With DFT-PBEsol, we obtain for As_Ge (next to 2 Si and 2 Sn) in SnSi3CGe3 in Pm (8.33% As substitution) a lattice constant a of 6.571 Å, a lattice constant b of 3.794 Å, a lattice constant c of 6.685 Å, a mean distance from the doped site to its 4 nearest neighbours of 2.486 Å and a change in volume per atom of 0.348 %. Calculations on Mo_Ti in L12 Co3Ti in Pm-3m (1/8 substitution) with DFT-PBEsol yield a lattice constant a of 3.523 Å, a mean distance from the doped site to its 12 nearest neighbours of 2.484 Å and a change in volume per atom of -1.633 %. Calculations on orthorhombic CuSrO2 with DFT-PBE yield a lattice constant a of 3.650 Å, a lattice constant b of 16.20 Å, a lattice constant c of 3.993 Å, a density of 5.155 g/cm³, a mean distance to the nearest neighbour of 2.050 Å and a shortest distance between two atoms of 1.905 Å. In the lab, CuSrO2 (Cmcm) shows a = 3.57, b = 16.32, c = 3.91 Å (300 K, on the paper's own axes) and a density of 5.32 g/cm³ (single crystal, X-ray density). Calculations on In2NP in P3m1 with DFT-PBEsol yield a lattice constant a of 3.813 Å, a lattice constant c of 6.367 Å, a density of 5.687 g/cm³, a mean distance to the nearest neighbour of 2.262 Å and a shortest distance between two atoms of 2.160 Å. With DFT-PBE, we obtain for titanium orthosilicate in Pnc2 a lattice constant a of 4.759 Å, a lattice constant b of 4.402 Å and a lattice constant c of 5.224 Å. Calculations on Sb_Se in ZrHf2S5Se in P3m1 (1/4 substitution) with r2SCAN+D3(BJ) yield a lattice constant a of 3.651 Å, a lattice constant c of 17.92 Å, a mean distance from the doped site to its 3 nearest neighbours of 2.932 Å and a change in volume per atom of 0.638 %. With DFT-r2SCAN, we obtain for In4GaAs5 in Cm a lattice constant a of 7.382 Å, a lattice constant b of 4.264 Å and a lattice constant c of 17.56 Å. Calculations on As_Si (site 2 of 2) in ordered Ge0.75Si0.25 in P3m1 (1/8 substitution) with DFT-PBEsol yield a lattice constant a of 3.979 Å, a lattice constant c of 13.03 Å, a mean distance from the doped site to its 4 nearest neighbours of 2.510 Å and a change in volume per atom of 0.719 %. With DFT-PBEsol, we obtain for ordered Mg0.5Cd0.5S0.5Se0.5 in P3m1 a lattice constant a of 4.170 Å, a lattice constant c of 6.733 Å, a density of 4.058 g/cm³, a mean distance to the nearest neighbour of 2.497 Å and a shortest distance between two atoms of 2.448 Å. Calculations on Sc_Nb in WNbS4 in P-6m2 (25% Sc substitution) with PBE+D3(BJ) yield a lattice constant a of 3.247 Å, a lattice constant c of 12.00 Å, a mean distance from the doped site to its 6 nearest neighbours of 2.505 Å and a change in volume per atom of 1.594 %. With PBE+D3(BJ), we obtain for Sn_Ga (site 1 of 6) in ordered In0.25Ga0.75Te0.375Se0.625 in P3m1 (5.56% Sn substitution) a lattice constant a of 3.977 Å, a lattice constant c of 32.67 Å, a mean distance from the doped site to its 4 nearest neighbours of 2.823 Å and a change in volume per atom of 0.847 %. With DFT-PBEsol, we obtain for ordered LiGa0.5Al0.5O2 in C2221 a lattice constant a of 7.374 Å, a lattice constant b of 7.439 Å and a lattice constant c of 6.314 Å. Calculations on Sn_Si (site 1 of 2) in 6R-calcium disilicide in R-3m (1/16 substitution) with DFT-r2SCAN yield a lattice constant a of 3.903 Å, a lattice constant c of 30.74 Å, a mean distance from the doped site to its 3 nearest neighbours of 2.565 Å and a change in volume per atom of 3.086 %. Calculations on B substituting for Si (site 5 of 6) in Ge2Si3 in R3m (5.56% B) with DFT-PBE yield a lattice constant a of 3.895 Å, a lattice constant c of 47.83 Å, a mean distance from the doped site to its 4 nearest neighbours of 2.097 Å and a change in volume per atom of -3.058 %. With DFT-r2SCAN, we obtain for ordered Hf0.25Zr0.5Ti0.25Si in Pm a lattice constant a of 5.226 Å, a lattice constant b of 3.745 Å and a lattice constant c of 6.868 Å. With DFT-PBEsol, we obtain for Ag_Hg (site 3 of 3) in ordered Hg0.5Zn0.5S in P3m1 (1/9 substitution) a lattice constant a of 3.929 Å, a lattice constant c of 19.75 Å, a mean distance from the doped site to its 4 nearest neighbours of 2.427 Å and a change in volume per atom of -1.012 %.